First-principles data

orthorhombic ordered Sn₀.₁₂₅Ge₀.₈₇₅ (Pmm2); DFT-r2SCAN (remark: doubtful); density of states within about 0.2 eV of the Fermi level 0.013 states/eV per atom
tetragonal Ti₂CSe₂ (I4/mmm), at p = 6 GPa; DFT (LDA) (remark: doubtful); density of states within about 0.2 eV of the Fermi level 0.414 states/eV per atom
orthorhombic YNiC₂ (Amm2); LDA (VWN); density of states within about 0.2 eV of the Fermi level 0.329 states/eV per atom; mean Fermi velocity 3.494 10⁵ m/s
W (Im-3m); rev-vdW-DF2; density of states within about 0.2 eV of the Fermi level 0.467 states/eV per atom; mean Fermi velocity 8.166 10⁵ m/s; shear modulus (Hill average) 154.6 GPa; Young's modulus (Hill average) 398.0 GPa; elastic constant C11 532.5 GPa; elastic constant C12 201.2 GPa; vs measured: shear modulus 160.6 GPa (bcc), Young's modulus 407 GPa (bcc, 298 K), C11 513 GPa (single crystal), C12 203 GPa (bcc, single crystal)
Ta2WMo2C5 (P3m1), +3% biaxial strain in the (0001) plane; vdW-DF-C09; density of states within about 0.2 eV of the Fermi level 0.418 states/eV per atom
tetragonal Hf₂Ir₃Pt₃B₂ (P4mm); DFT (LDA); density of states within about 0.2 eV of the Fermi level 0.388 states/eV per atom
NiCoSi4 (P4/mmm); DFT-PBEsol; density of states within about 0.2 eV of the Fermi level 0.182 states/eV per atom
orthorhombic ordered CrHf₀.₅Zr₀.₅N₂ (Cmmm); WC; density of states within about 0.2 eV of the Fermi level 0.358 states/eV per atom; spin polarisation near the Fermi level 20.09 %; largest spin moment on one atom 2.637 μB
fcc PtH; AM05; density of states within about 0.2 eV of the Fermi level 0.257 states/eV per atom; mean Fermi velocity 7.476 10⁵ m/s
tetragonal PdPb₂ (I4/mcm); DFT-r2SCAN; density of states within about 0.2 eV of the Fermi level 0.482 states/eV per atom
eta-Cu₂In (P6₃/mmc); optB88-vdW; density of states within about 0.2 eV of the Fermi level 0.202 states/eV per atom
hcp Re (P6₃/mmc), at p = 2.5 GPa; DFT-PBE; density of states within about 0.2 eV of the Fermi level 0.844 states/eV per atom; mean Fermi velocity 5.560 10⁵ m/s
trigonal H₂CoO₂ (P3̄m1); LDA+U (remark: doubtful: the average over energy may be far from the value at the Fermi level itself, and can even change the other way); density of states within about 0.2 eV of the Fermi level 0.922 states/eV per atom
tetragonal In₂SbBi (P4mm); LDA (VWN) (remark: doubtful); density of states within about 0.2 eV of the Fermi level 0.321 states/eV per atom
monoclinic HfPtTe₄ (P2/m); DFT (LDA); density of states within about 0.2 eV of the Fermi level 0.404 states/eV per atom
Pt (Fm-3m); RPBE; density of states within about 0.2 eV of the Fermi level 1.939 states/eV per atom; mean Fermi velocity 3.911 10⁵ m/s
trigonal Mo₃IrPt₂Si₃ (P3m1); DFT-PBE; density of states within about 0.2 eV of the Fermi level 0.429 states/eV per atom
SiSn (P-3m1); DFT-PBE; density of states within about 0.2 eV of the Fermi level 0.253 states/eV per atom; shear modulus (Hill average) 22.38 GPa; Young's modulus (Hill average) 58.07 GPa; elastic constant C11 69.71 GPa; elastic constant C12 36.06 GPa; elastic constant C13 28.45 GPa
monoclinic WTi₃Si₃Ge (Pm), +2.4% biaxial (001) strain at constant perpendicular cell length; DFT-r2SCAN; density of states within about 0.2 eV of the Fermi level 0.518 states/eV per atom; energy relative to the unstrained cell 15.88 meV/atom; mean in-plane stress, positive in tension 6.501 GPa
trigonal MnCo₂ (P3̄m1), [11̄00] axis strained uniaxially by -1%; DFT-r2SCAN; density of states within about 0.2 eV of the Fermi level 1.477 states/eV per atom; mean Fermi velocity 2.968 10⁵ m/s
beta-WB, [001] axis strained uniaxially by +1.5%; DFT-PBE; density of states within about 0.2 eV of the Fermi level 0.401 states/eV per atom; mean Fermi velocity 6.585 10⁵ m/s; energy relative to the unstrained cell 2.747 meV/atom; uniaxial stress, positive in tension 5.833 GPa
tetragonal TiCo₂Al (P4/mmm), (110) biaxial strain, ε = +3%; DFT-PBEsol; density of states within about 0.2 eV of the Fermi level 0.724 states/eV per atom; mean Fermi velocity 2.564 10⁵ m/s; spin polarisation near the Fermi level 27.34 %; largest spin moment on one atom 0.415 μB; vs measured: unstrained TiCo2Al (Fm-3m): ordered moment 0.35 μB (for Co)
tetragonal TiTaMo₆ (P4/mmm), at p = 6 GPa; DFT (LDA); density of states within about 0.2 eV of the Fermi level 0.573 states/eV per atom
trigonal Sn₄C₃Ge (P3m1), uniaxially strained by +1.5% along [0001], zero transverse strain; rev-vdW-DF2; density of states within about 0.2 eV of the Fermi level 0.264 states/eV per atom
cubic Zr₃NbN₄ (Pm3̄m); rev-vdW-DF2; density of states within about 0.2 eV of the Fermi level 0.417 states/eV per atom
PbCdS2 (P4/mmm), at 6 GPa; DFT-PBEsol; density of states within about 0.2 eV of the Fermi level 0.147 states/eV per atom
EuSnN2 (P3m1); DFT-PBEsol; density of states within about 0.2 eV of the Fermi level 0.674 states/eV per atom; mean Fermi velocity 1.217 10⁵ m/s; spin polarisation near the Fermi level 87.91 %; largest spin moment on one atom 6.778 μB
Cu3Se2 (Cmm2), -1.2% biaxial strain in the (001) plane; DFT-PBEsol; density of states within about 0.2 eV of the Fermi level 0.819 states/eV per atom
Ti₂Te₂P, nanosheet; DFT-PBEsol; density of states within about 0.2 eV of the Fermi level 0.496 states/eV per atom
rhombohedral TiTaC₂ (R3̄m); rSCAN; density of states within about 0.2 eV of the Fermi level 0.280 states/eV per atom; mean Fermi velocity 7.149 10⁵ m/s
orthorhombic NbWSe₄ (Cmmm); DFT-r2SCAN; density of states within about 0.2 eV of the Fermi level 0.658 states/eV per atom
body-centered cubic Pd; PW91; density of states within about 0.2 eV of the Fermi level 1.347 states/eV per atom; mean Fermi velocity 4.463 10⁵ m/s; energy relative to the fcc structure 33.69 meV/atom